Calculated properties

| formula | symmetry | theory | remark | net moment [μB/atom] | experiment |
|---|---|---|---|---|---|
| CdO$_{7}$S$_{2}$ | C2 | r2SCANh | - | 0.00 | - |
| Ca$_{2}$FN | Fd-3m | r2SCAN | - | 0.00 | - |
| N$_{7}$Pr$_{2}$Si$_{4}$ | F-43m | PBE | 4f moments left out | 0.00 | - |
| dysprosium platinum germanide (DyPtGe$_{2}$) | Immm | r2SCAN | 4f moments left out | 0.00 | - |
| cerium tantalum boride (CeTa$_{4}$B$_{5}$) | Cmcm | PBE | - | 0.00 | - |
| Ba2HgBi2 | Ibam | PBE | - | 0.00 | - |
| RbNdRu4P4 | C2/m | r2SCAN | 4f moments left out | 0.00 | - |
| potassium nickel cobalt fluoride (KNiCoF$_{6}$) | Pmmm | r2SCAN+U | - | 0.00 | - |
| Th2Fe17 | R-3m | r2SCAN | - | 2.23 | net moment = 1.6 μB/atom (at 5 K, by SQUID magnetometry, on a powder) |
| BaCuFS | P4/nmm | PBE | - | 0.00 | - |
| calcium lutetium hafnium oxide (CaLu$_{2}$HfO$_{6}$) | P2$_{1}$ | r2SCANh | - | 0.00 | - |
| H$_{6}$Li$_{2}$MnO$_{6}$ | P-3 | r2SCAN+rVV10 | - | 0.00 | - |
| lanthanum beryllium nitride (La$_{2}$Be$_{3}$N$_{2}$) | Cmmm | r2SCAN | - | 0.00 | - |
| Ta4MoOs3 | Im-3m | PBE | - | 0.00 | - |
| BF$_{7}$Pb$_{2}$ | P3 | PBE | - | 0.00 | - |
| silver indium telluride (AgInTe$_{2}$) | R-3m | r2SCAN | - | 0.00 | - |